{"formula": "W2MnB2", "sg": "P4/mbm", "xc": "r2SCAN meta-GGA", "average volume per atom [A^3/atom]": 10.6, "experimental value": "volume = 10.58 Å³/atom (diffraction)"}